First-principles data

In experiments on unstrained SnO2 (rutile, P42/mnm), a = 4.74, c = 3.188 Å. In experiments on unstrained SnO2 (tetragonal, P42/mnm), the density is 7 g/cm³. Calculations on rutile tin dioxide (P42/mnm, tetragonal) (biaxial ε∥ = +1.5%, (100) plane) with HSE06 hybrid DFT yield a unit cell dimension c of 3.236 Å, a calculated density of 6.868 g cm⁻³, a mean nearest-neighbour (NN) spacing of 2.059 Å, a shortest O–neighbor distance in the first coordination shell of 2.059 Å, a largest O–ligand distance in the first coordination shell of 2.074 Å and an εzz (z normal to the (100) plane) of -1.890 %. With DFT-LDA, we obtain for monoclinic bismuth selenobromide (P21/m, monoclinic) (sheared by +1.12% between the [010] and [100] axes) a lowest q = 0 optical phonon frequency ν_opt (minus sign if imaginary) of 28.94 cm⁻¹. Measurements on unstrained BaNb2O6 (C2221) find a band gap of 3.77 eV (powder, diffuse reflectance). Calculations on monoclinic barium metaniobate (C2/m, monoclinic) (in the SrNb2O6 lattice) with SOGGA yield a theoretical band-gap energy of 3.2 eV. Experimentally, unstrained SiO2 (phase not stated) has a band gap of 9.0 eV (300 K). With evGW@r²SCAN, we obtain for beta-cristobalite silica (I-42d, tetragonal) (biaxial ε∥ = +1.5%, (110) plane) a theoretical band-gap energy of 10.0 eV. Calculations on monoclinic AsBi3Mg2Sn4 (Cm, monoclinic) with r2SCAN meta-GGA yield a theoretical band-gap energy of 0.0 eV. Calculations on monoclinic B3InSb4 (Cm, monoclinic) with HSE06 hybrid DFT yield a formation energy from the elements of 0.4 eV per atom. Calculations on Fe6Ni3SiGe2 (Imm2) with vdW-DF2 yield a theoretical band-gap energy of 0.0 eV. With TM, we obtain for rhombohedral P2ScTa (R-3m, rhombohedral) a density of states N(E) averaged over approximately EF ± 0.2 eV of 0.354 states/eV per atom and a mean carrier speed at the Fermi energy of 5.405 10⁵ m/s. With DFT (PBEsol), we obtain for trigonal Na2S2Sr (P-3m1, trigonal) a Debye characteristic temperature from elastic data of 336.7 K. Calculations on rhombohedral AgCaZn2 (R-3m, rhombohedral) with PET-OMat-S (machine-learned potential) yield a Voigt–Reuss–Hill shear modulus of 12.22 GPa, a Hill Young's modulus EH of 33.11 GPa, a C11 of 90.56 GPa, a C12 of 50.31 GPa, a C13 of 19.67 GPa and a C33 of 35.87 GPa. Measurements on Al (Fm-3m) find a volume of 16.41 Å³/atom (diffraction). Calculations on rhombohedral aluminum (R-3m, rhombohedral) with MACE-MPA-0 (machine-learned potential) yield a volume per atom of 16 A^3/atom. Calculations on tetragonal Na4SSe (P4/mmm, tetragonal) with PET-MAD-S 1.6+D3(BJ) (machine-learned potential) yield an energy relative to the composition-weighted average of Na2S and Na2Se in their Fm-3m forms of 3.571 meV/atom. With DFT (PBEsol), we obtain for monoclinic AlBiO3 (C2/m, monoclinic) a largest normal-mode wavenumber at the simulation cell's Brillouin-zone center of 638.2 cm⁻¹. Calculations on hexagonal MoTe4V (P-6m2, hexagonal) (-1.5% axial strain in the [1-100] direction) with r²SCAN+rVV10 yield a maximum spin magnetic moment on a single atom of 1.234 μ_B, a ΔE vs. the undeformed cell of 1.862 meV/atom and a uniaxial stress (+ tensile, − compressive) of -1.538 GPa. Calculations on tetragonal CuNi2Sn (I-4m2, tetragonal) with BLYP yield a density of states N(E) averaged over approximately EF ± 0.2 eV of 0.683 states/eV per atom and a mean carrier speed at the Fermi energy of 4.815 10⁵ m/s. With PET-OMat-S (machine-learned potential), we obtain for cubic As4Pb3 (P-43m, cubic) an aggregate compressional wave velocity VP of 2.627 km/s, an isotropic aggregate VS of 1.619 km/s and a Debye characteristic temperature from elastic data of 169.3 K.